Simulation summary

Al3GeTe2 (space group P3m1)
functional: DFT (r2SCAN)
B0: 24 GPa

ordered Cd0.25Zn0.75S (space group I-42m)
functional: DD-r²SCANH with spin-orbit coupling
energy by which the lowest direct gap exceeds the band gap with the DD-r2SCANH functional: 0.00 eV

MgZr3C2N2 (space group I4/mmm)
functional: DFT (r2SCAN)
enthalpy of formation: -1.24 eV per atom

Zr10ON10 (space group R3m)
functional: DFT (PBEsol)
average surface energy of the equilibrium crystal shape: 0.56 J m-2
relative area of the most exposed facet family in the Wulff construction: 82 %
equilibrium morphology flatness: 9.03
crystal elongation from the Wulff construction: 1
sphericity Ψ of the equilibrium particle shape: 0.46

MgThN2 (space group R-3m)
functional: hybrid DFT (HSE06)
calculated direct band gap: 3.15 eV
calculated band gap including spin-orbit coupling: 2.25 eV

HgBe2Te3 (space group Imm2)
functional: r²SCAN+rVV10
enthalpy of formation: -0.32 eV per atom

Ba2ZnO2F2 (space group Cmce)
functional: DFT (r2SCAN)
B0: 66 GPa

Ni2AlSi (10-16) surface (space group P6_3/mmc), nonmagnetic calculation
functional: DFT (r2SCAN)
γ_surf: 2.01 J m-2

Cs2AgBiBr6 (space group Fm-3m)
functional: HSEsol
calculated direct band gap: 3.14 eV
calculated band gap including spin-orbit coupling: 1.68 eV
ρ_calc: 5.02 g cm⁻³
energy above the convex hull of competing phases: -6 meV/atom
expt.: band gap = 2.1 eV (cubic double perovskite (elpasolite), powder, diffuse reflectance UV-vis); Cs2AgBiBr6 (Fm-3m): smallest direct gap = 2.5 eV (film, optical absorption)

L12 NbCo3 (space group Pm-3m)
functional: DFT (r2SCAN)
maximum local magnetic moment: 0.85 μB
magnetization: 0.44 T
absolute value of the spin polarization at EF: 91 %
ferromagnetic stabilization energy relative to the lowest competing magnetic order: 24.2 meV per magnetic atom
expt.: NbCo3 (C15, Fd-3m): saturation moment per atom = 0.128 μB

CaPt2Al2 (space group I4/mmm), elements: metals
functional: DFT (r2SCAN)
minimum anti-site pair energy: 2.10 eV

Cu15Al16Si4O40 (space group Cm)
functional: r²SCAN+U+rVV10
remark: the magnetic order is undecided
net magnetization: 0.01 μB per atom

Mn2Ir3PdAu (space group Cmmm)
functional: DFT (r2SCAN)
ρ_calc: 15.99 g cm⁻³
energy above the convex hull of competing phases: 56 meV/atom
atomisation energy per atom: 5.33 eV per atom
density of states at the Fermi energy: 0.45 per eV per atom

KTi4O3N2 (space group R-3m)
functional: r²SCAN+rVV10
ρ_calc: 4.82 g cm⁻³
energy above the convex hull of competing phases: 31 meV/atom
atomisation energy per atom: 6.32 eV per atom
density of states at the Fermi energy: 0.30 per eV per atom

Mg10Ni3O16 (20-1) surface (space group C2/m), nonmagnetic calculation
functional: r²SCAN+U
remark: may be polar
γ_surf: 1.56 J m-2

HfZn16 (space group Cmcm)
functional: DFT (r2SCAN)
shear modulus: 37 GPa
elastic modulus (E): 98 GPa

LiIn2GaSb2Te2 (space group P-4m2), neutral In vacancy
functional: r²SCAN+rVV10
net moment change per monovacancy (ΔM_vac): 0.00 μB

AgCuGaBS4 (space group Pc)
functional: r²SCAN+rVV10
enthalpy of formation: -0.53 eV per atom

WO(PO4)F (010) surface (space group Cmcm)
functional: r²SCAN+rVV10
depth of the valence band maximum below the vacuum level in semilocal DFT: 9.65 eV
electron affinity at the semilocal level: 6.21 eV

TiNbN2 (space group C2/m)
functional: DFT (r2SCAN)
ρ_calc: 6.91 g cm⁻³
energy above the convex hull of competing phases: 84 meV/atom
atomisation energy per atom: 6.73 eV per atom
density of states at the Fermi energy: 0.33 per eV per atom

NbMoTe3I (space group C2/m)
functional: r²SCAN+rVV10
enthalpy of formation: -0.41 eV per atom

KScSe2 (space group P63/mmc)
functional: DFT (r2SCAN)
average volume per atom: 26.1 A^3/atom

2H-tungsten diselenide, point defect Vac_W (q = 0), W-rich
functional: r²SCAN+rVV10
formation energy E_f: 5.50 eV

monoclinic NiP2 (space group C2/c)
functional: r²SCAN+rVV10
shear modulus: 77 GPa
elastic modulus (E): 192 GPa